First-principles data

PBE predicts that a (11-20)-oriented surface of ordered ZnS0.25Se0.5Te0.25 (P3m1) (6.1 Å thick) has a computed energy gap of 2.10 eV.
LDA gives a 2D sheet of MoSeTe (Cm) (layer number N = 1) a computed energy gap of 1.30 eV.
PBEsol gives a (100)-oriented surface of Ba3Al2Si2 (Immm) (8.5 Å thick) a computed energy gap of 0.00 eV.
WC predicts that W3Ag (Pm-3m) has a computed energy gap of 0.00 eV.
PBE+D3 gives the (010) surface of In2GaAsSb2 (Imm2) (20.2 Å film) (remark: doubtful: the gap is so narrow that the bands may be crossed or inverted) a computed energy gap of 0.04 eV.
Measurements on bulk Bi2Te2Se (kawazulite, rhombohedral tetradymite-type, R-3m) find a band gap of 0.3 eV (single crystal, 295 K, infrared reflectance with Kramers-Kronig analysis). PBE0@PBE gives a 2D sheet of Bi2Te2Se (R-3m) (2L) a computed energy gap of 1.21 eV.
Experimentally, ZnIn2Te4 (I-4) has a band gap of 1.4 eV (roughly, a direct gap, at an unstated temperature, by optical absorption). HSE06@PBE gives defect chalcopyrite ZnIn2Te4 a computed energy gap of 1.44 eV.
HSE06 gives a sheet of InOCl (Pmmn) (2 layers) a computed energy gap of 3.99 eV.
PBE predicts that the (11-20) surface of ScInAl2N4 (R-3m) (6.2 Å film) has a computed energy gap of 0.16 eV.
RPBE gives a thin (110)-oriented layer of FeAl (ca. 8 Å thick) a computed energy gap of 0.00 eV.
When bulk SnS (orthorhombic, Pnma) is measured, the band gap is 1.08 eV. PBEsol gives a (010)-oriented surface of alpha-SnS (Pnma) (6.0 Å thick) (remark: doubtful) a computed energy gap of 0.66 eV.
PBE gives a (10-10)-oriented surface of In2AlP3 (P-3m1) (9.9 Å thick) a computed energy gap of 0.00 eV.
r2SCAN predicts that Y2ScAl2In3N8 (Cmm2) has a computed energy gap of 0.86 eV.
PBEsol gives the (010) surface of TaNbO5 (Cm) (5.8 Å film) a computed energy gap of 2.33 eV.
PBEsol predicts that Rb2N2O3SeS2 (Pm) has a computed energy gap of 1.04 eV.
PBE gives a (010)-oriented surface of BaScGeSi (Amm2) (4.3 Å thick) a computed energy gap of 0.00 eV.
In experiments on bulk Co2B (I4/mcm), the band gap is 0 eV (a metal, no gap). WC predicts that the (101) surface of Co2B (I4/mcm) (6.4 Å film) has a computed energy gap of 0.00 eV.
HSE06@PBE gives Si2GeO6 (C2) a computed energy gap of 6.69 eV.
PBE0@PBE gives a 2D sheet of SnPtSe3S a computed energy gap of 2.16 eV.
revPBE predicts that a (010)-oriented surface of PtPdGeSi (Pmc21) (12.2 Å thick) has a computed energy gap of 0.00 eV.
As measured, bulk HfO2 (phase not stated) has a band gap of 5.5 eV. HSE06@PBE predicts that a (010)-oriented surface of HfO2 (P21212) (10.3 Å thick) has a computed energy gap of 3.89 eV.
HSE06 predicts that a 2D sheet of HfSnS2Se2 (Pm) (2L) (remark: doubtful: the gap is so narrow that the bands may be crossed or inverted) has a computed energy gap of 0.11 eV.
RPBE+D3 gives In3AsSbP (Cmc21) a computed energy gap of 0.00 eV.
WC gives a (111)-oriented surface of AuCu3-type MgPd3 (6.8 Å thick) a computed energy gap of 0.00 eV.